Formula & Space group & System & experimental value & Functional & Remark & Result \\
\hline
Hg4Se3Te & Pmm2 & - & - & PET-MAD-S 1.6 (machine-learned potential) & - & lowest zone-center optical phonon frequency (negative if imaginary) 20.29 cm-1 \\
Ga4AlPAs4 & Cm & +0.75% (001) biaxial strain & - & DFT (PBEsol) & - & average electron effective mass 0.06 m₀ \\
Co2IrSi6 & I4/mmm & keeping the Co2NiSi6 lattice & - & DFT (PBE) & - & calculated E_gap 0.00 eV \\
Fe2GaN & P21 & +3% (010) biaxial strain & - & PET-OMat-S (machine-learned potential) & - & volume 11.4 Å3/atom \\
Na4SnO3 & Cc & -1.6% (100) biaxial strain & - & DFT (r2SCAN) & - & lattice parameter a 5.821 Å; b-axis lattice constant 16.33 Å; unit-cell parameter c 5.755 Å; density ρ 3.332 g/cm3; ⟨d_NN⟩ 2.157 Å; smallest first-neighbour distance of tin 2.025 Å \\
NbW2MoTe8 & Pmm2 & - & - & TPSS & doubtful & DOS within ~0.4 eV of E_F 0.308 states/eV per atom \\
CdTiO2Cl2 & Pmm2 & - & - & vdW-DF-cx & - & volume 18.3 Å3/atom \\
Au3Zn3Ga2 & Amm2 & - & - & DFT (PBEsol) & - & density ρ 12.08 g/cm3; ⟨d_NN⟩ 2.638 Å; lattice parameter a 4.916 Å; b-axis lattice constant 5.727 Å; unit-cell parameter c 9.047 Å; ⟨d_NN⟩ (Au site, 12-fold coordination) 2.839 Å \\
HfWN2 & P-3m1 & -0.5% biaxial strain in the (10-10) plane & - & DFT (PBE) & - & DOS within ~0.2 eV of E_F 0.210 states/eV per atom; mean Fermi speed 4.257 10⁵ m/s \\
B1 NaH & - & - & - & PBE+D3(BJ) & - & calculated minimum direct band gap 4.839 eV \\
LiNbS3 & R3c & - & - & optB86b-vdW & - & average electron effective mass 0.77 m₀ \\
HfSiO4 & I-4m2 & - & HfSiO4 (I41/amd): volume 10.73 Å³/atom (diffraction) & SevenNet-l3i5 (machine-learned potential) & - & volume 11.5 Å3/atom \\